Simulation summary

* LaAlSe$_{2}$ (#8), P = 3 GPa: HSE06 hybrid DFT first-shell Al bond distance (max.) 2.582 Å, relative volume variation -4.592 %
* UGa$_{2}$ (#191): PBEsol+SOC (remark: doubtful: the cell's symmetry or starting geometry may have kept it from a lower structure) magnetization M 0.60 μB per atom; vs measured: saturation moment per atom 0.98 μB (single crystal, 2 K, SQUID magnetometry)
* CsZnInCl$_{6}$ (#149): DFT (PBEsol) theoretical electronic band gap 3.73 eV
* CsNa2As (Fm-3m): OFR2 CBM effective mass 0.12 m0
* CsScTe$_{2}$ (#40): DFT (PBEsol) formation enthalpy -1.10 eV per atom
* BaScAlO4 (Imma): vdW-DF-C09 (remark: doubtful: it includes the strain energy of another functional's geometry) formation enthalpy -3.29 eV per atom
* TaNbVN$_{3}$ (#156), ε$_{biax}$ = +1% in the (0001) plane: HSE06 hybrid DFT density of states N(E) averaged over approximately E$_{F}$ ± 0.2 eV 0.030 states/eV per atom
* AlB$_{2}$N$_{3}$ (#176): r²SCAN+rVV10 formation enthalpy -1.18 eV per atom
* orthorhombic SiS2 (Ibam), +2% uniaxial strain along [001], other dimensions held: PBEsol+D3(BJ) theoretical electronic band gap 2.90 eV
* Fe$_{5}$Hg (#65): DFT-LDA density of states N(E) averaged over approximately E$_{F}$ ± 0.2 eV 0.691 states/eV per atom, spin polarization P close to the Fermi level -47.85 %, largest local magnetic moment (spin contribution) 2.586 Bohr magnetons
* Ag$_{7}$Cu (#225): r2SCAN meta-GGA Poisson's ratio (Voigt–Reuss–Hill average) 0.342, isotropic aggregate V$_{P}$ 3.966 km s⁻¹, v$_{t}$ (polycrystal) 1.943 km s⁻¹, Debye temperature (elastic) 254.5 K
* LaAuCuGa2 (P4/nmm), +1% biaxial strain in the (001) plane, other dimensions held: r2SCAN meta-GGA density of states N(E) averaged over approximately E$_{F}$ ± 0.2 eV 0.540 states/eV per atom, half-trace of the in-plane stress tensor (compression negative) 1.967 GPa